Simulation summary

We ran r²SCAN+D3(BJ) on an ultrathin sheet of WMoS2Se2 (space group P2/m, No. 10) (2-layer stack) and found that its calculated smallest direct gap is 1.686 eV. Measurements on WMoS2Se2 (alloy, P63/mmc) find an optical gap of 1.74 eV (nanostructure, UV-Vis absorbance).

We ran DFT (r2SCAN) on the (110) surface of Cs2KIrH6 (space group Fm-3m) (12.4 Å film) and found that its calculated smallest direct gap is 2.287 eV.

When UPb2TeO8(001) surface (space group P21/c, No. 14) (11.9 Å thin film) is calculated with hybrid DFT (HSE06), the calculated smallest direct gap is 3.638 eV.

When the (0001) surface of Ba3RhC3N3 (space group P63/m) (5.7 Å film) is calculated with HISS, the calculated smallest direct gap is 0.762 eV.

We ran hybrid DFT (HSE06) on CsSrBiBr6 (space group P312, No. 149) and found that its calculated smallest direct gap is 4.509 eV.

When NaAlSe2(010) surface (space group C2/c, No. 15) (8.8 Å thin film) is calculated with HSEsol, the calculated smallest direct gap is 3.729 eV.

When an ultrathin sheet of Ge2SeTe (space group R3m, No. 160) (1 layer thick) is calculated with HSEsol, the calculated smallest direct gap is 1.623 eV.

When the (11-20) surface of Zr2N2S (space group P-3m1) (7.2 Å film) is calculated with hybrid DFT (HSE06), the calculated smallest direct gap is 1.808 eV.

We ran hybrid DFT (HSE06) on tristrontium aluminate (space group I4/mmm, No. 139) and found that its calculated smallest direct gap is 3.894 eV. As measured, Sr3Al2O6 (Pa-3) has a band gap of 6.3 eV.

When Pb3SeTe2(010) surface (space group C2/c, No. 15) (13.4 Å thin film) is calculated with DFT (r2SCAN), the calculated smallest direct gap is 1.248 eV.

When KLi2AsBr6 (space group R-3, No. 148) is calculated with hybrid DFT (HSE06), the calculated smallest direct gap is 4.094 eV.

When an ultrathin sheet of KC2N5H4O6 (space group P1, No. 1) (2-layer stack) is calculated with HSE06+D3, the calculated smallest direct gap is 3.115 eV.

We ran hybrid DFT (HSE06) on Rb2AgCoCl6(10-10) surface (space group P-3m1, No. 164) (11.8 Å thin film) and found that its calculated smallest direct gap is 2.775 eV.

When the (100) surface of KSnH (space group Ama2) (9.3 Å film) is calculated with hybrid DFT (HSE06), the calculated smallest direct gap is 0.605 eV.

When GaAlSb2 (space group Pmn21, No. 31) is calculated with DFT-PBEsol, the calculated smallest direct gap is 0.432 eV.

We ran DFT (r2SCAN) on InAl3As2Sb2(11-20) surface (space group P3m1, No. 156) (10.6 Å thin film) and found that its calculated smallest direct gap is 1.295 eV.

We ran DFT (LDA) on a (11-20)-oriented film of MgCu2Se2 (≈8-Å-thick layer, indices in the ordered crystal's lattice basis) and found that its calculated smallest direct gap is 0.645 eV.

When PbSn5Se6(010) surface (space group C2/m, No. 12) (19.0 Å thin film) is calculated with hybrid DFT (HSE06), the calculated smallest direct gap is 0.162 eV.

When CdZnSSe(100) surface (space group Pmn21, No. 31) (4.0 Å thin film) is calculated with PBEsol+D3(BJ), the calculated smallest direct gap is 2.845 eV. In the lab, Cd0.5Zn0.5S0.5Se0.5 (wurtzite, P63mc) shows a band gap of 2.43 eV (film, 300 K, optical transmission).

When PbZnTe2 (space group R3m, No. 160) is calculated with SCAN, the calculated smallest direct gap is 0.998 eV.

We ran hybrid DFT (HSE06) on Mo2RuTe4 (space group P-1) and found that its calculated smallest direct gap is 0.541 eV and its hole eff. mass (directional harmonic avg.) is 0.346 m_0.

When Cs2CdAsH (space group P21/m) is calculated with hybrid DFT (HSE06), the calculated smallest direct gap is 2.113 eV.

When the (010) surface of InAl2As3 (space group Cc) (12.3 Å film) is calculated with AM05, the calculated smallest direct gap is 1.543 eV.

When BaSrMgAs2 (space group Cmc21, No. 36) is calculated with HISS+SOC, the calculated smallest direct gap is 1.951 eV and the hole eff. mass (directional harmonic avg.) is 0.439 m_0.

When Ba3Sc2Bi4(010) surface (space group C2/m, No. 12) (4.9 Å thin film) is calculated with hybrid DFT (HSE06), the calculated smallest direct gap is 1.337 eV.

When BeCd3S4 (space group I-42m) is calculated with HSEsol, the calculated smallest direct gap is 2.568 eV.

When KScS2(11-20) surface (space group R-3m, No. 166) (9.5 Å thin film) is calculated with hybrid DFT (HSE06), the calculated smallest direct gap is 2.745 eV.

When Mg2CdZnO4(010) surface (space group Cm, No. 8) (6.7 Å thin film) is calculated with hybrid DFT (HSE06), the calculated smallest direct gap is 3.249 eV.

We ran hybrid DFT (HSE06) on Lu2TiO5 (space group Cmcm) and found that its calculated smallest direct gap is 4.943 eV.

We ran r²SCAN+D4 on a sheet of Ag2CdP2S6 (space group C2/c) (1 layer) and found that its calculated smallest direct gap is 2.526 eV. In the lab, bulk Ag2CdP2S6 (C2/c) shows a band gap of 2.49 eV (298 K, diffuse reflectance).

We ran hybrid DFT (HSE06) on the (010) surface of BaAuSbSe3 (space group P21/m) (4.1 Å film) and found that its calculated smallest direct gap is 1.022 eV.

We ran hybrid DFT (HSE06) on InAl4As3Sb2 (space group C2) and found that its calculated smallest direct gap is 1.961 eV.